(11-20)-oriented Cd₂MgSeTe₂ surface [P3m1], 8.9 Å thick film by DFT (PBEsol) -> computed min. direct gap 1.742 eV
CdI2-type MgI₂ by DFT (r2SCAN) -> computed min. direct gap 4.514 eV
(100)-oriented orthorhombic ZnGeN₂ surface, 8.3 Å thick film by HSE06@PBE -> computed min. direct gap 2.188 eV [expt.: bulk ZnGeN2 (Pna21): band gap 3.2 eV (powder, diffuse reflectance at room temperature)]
(111)-oriented Cs₂GeCl₆ surface [Fm-3m], 11.4 Å thick film by HSE06@PBE -> computed min. direct gap 3.580 eV
(11-20)-oriented WLa₂O₆ surface [R-3], 9.6 Å thick film by DFT (PBE) -> computed min. direct gap 2.981 eV
rhombohedral MoS₂, two-dimensional (2D) nanosheet, 2L by DFT (PBE) -> computed min. direct gap 1.734 eV
ZnNaSb, (100)-oriented slab, ca. 9 Å thick, outermost zinc exchanged for tin by DFT (LDA) -> computed min. direct gap 0.280 eV
(100)-oriented Ga₂PAs surface [C2/m], 13.1 Å thick film by PBEsol+D3(BJ) (remark: doubtful: the gap is so narrow that the bands may be crossed or inverted) -> computed min. direct gap 0.044 eV [expt.: GaP0.5As0.5 (alloy, F-43m): smallest direct gap 2.04 eV (polycrystal, 1e+17 carriers per cm³, 300 K, electroreflectance)]
GaAlSb2 [P3m1], (11-20) surface, 4.4 Å film by PBE0@PBE -> computed min. direct gap 2.688 eV
(110)-oriented B2 CsCl surface, 5.8 Å thick film by HSE06@PBE -> computed min. direct gap 5.594 eV [expt.: bulk CsCl (Pm-3m): band gap 8.3 eV]
(11-20)-oriented AlYO₃ surface [R-3c], 7.9 Å thick film by DFT (r2SCAN) -> computed min. direct gap 4.645 eV
(10-10)-oriented Tl₂As₂TiS₆ surface [P-3], 11.4 Å thick film by DFT (r2SCAN) -> computed min. direct gap 1.242 eV
MoWSe₃Te [P2/m], two-dimensional (2D) nanosheet, 1 layer thick by HSE06@PBE -> computed min. direct gap 2.050 eV
LuN [Fm-3m] by rev-vdW-DF2 -> computed min. direct gap 0.744 eV [expt.: smallest direct gap 1.6 eV (optical interband edge)]
CaHBr [P4/nmm], sheet, 1 layer by r²SCAN+D4 -> computed min. direct gap 4.793 eV
rock-salt SnSe [Fm-3m] by hybrid DFT (HSE06) (remark: doubtful: the k-points may have missed a band edge, or a crossing of bands) -> computed min. direct gap 0.216 eV [expt.: SnSe (Pnma): smallest direct gap 1.3 eV]
(001)-oriented MgSiO₃ surface [C2/m], 5.5 Å thick film by DFT (PBEsol) -> computed min. direct gap 2.863 eV [expt.: bulk MgSiO3 (enstatite, Pbca): band gap 8.8 eV (300 K, normal-incidence specular reflectance)]
AlGaInSb₃ [Imm2] by AM05 -> computed min. direct gap 0.318 eV
(10-11)-oriented AlGaO₃ surface [R-3], 16.1 Å thick film by revPBE+D3(BJ) -> computed min. direct gap 2.877 eV [expt.: AlGaO3 (alloy, R-3c): band gap 6.45 eV (film, XPS energy-loss onset)]
(11-20)-oriented Ga₂NAs surface [R3m], 5.5 Å thick film by PBE+D3 -> computed min. direct gap 0.675 eV
(001)-oriented HfSe₂ surface [P2₁/c], 13.2 Å thick film by DFT (PBE) -> computed min. direct gap 1.067 eV [expt.: bulk HfSe2 (1T, P-3m1): smallest direct gap 2.02 eV (reflectivity)]
(11-20)-oriented wurtzite SiGe surface [P6₃mc], 3.9 Å layer with hydrogen surface passivation by DFT (LDA) -> computed min. direct gap 3.195 eV
(10-10)-oriented GaInSc₂O₆ surface [P-3m1], 8.7 Å thick film by rSCAN -> computed min. direct gap 2.619 eV
SnO [Pmn21], sheet, 3 layers by revTPSS -> computed min. direct gap 2.052 eV [expt.: bulk SnO (P4/nmm): smallest direct gap 2.27 eV]
(110)-oriented CrLiCsO₄ surface [F-43m], 8.7 Å thick film by PBE0 (remark: doubtful) -> computed min. direct gap 4.255 eV
β-Ga2Se3 [Cc] by DFT (PBE) -> computed min. direct gap 1.148 eV [expt.: band gap 1.98 eV (β, 300 K, electrical)]
Ga2Al2Sb3As [R3m], (11-20) surface, 8.7 Å film by DFT (PBE) -> computed min. direct gap 0.975 eV
(11-20)-oriented LiNbO3-type TaLiO₃ surface, 5.2 Å thick film by DFT (r2SCAN) -> computed min. direct gap 4.289 eV [expt.: bulk TaLiO3 (R3c): smallest direct gap 4.9 eV (298 K)]
Hf₃S₂Se₂Te₂ [C2/m], two-dimensional (2D) nanosheet, 1 layer thick by r²SCAN+D3(BJ) (remark: doubtful: the gap is so narrow that the bands may be crossed or inverted) -> computed min. direct gap 0.098 eV
ZrO2, (100) film, about 8 Å thick by DFT (PBE) -> computed min. direct gap 3.660 eV
(11-20)-oriented AlGa₂PSb₂ surface [P3m1], 8.4 Å thick film by DFT (PBEsol) -> computed min. direct gap 1.077 eV
Al₂SeS [P6₃mc], two-dimensional (2D) nanosheet, 1 layer thick by PBE+D3(BJ) -> computed min. direct gap 2.708 eV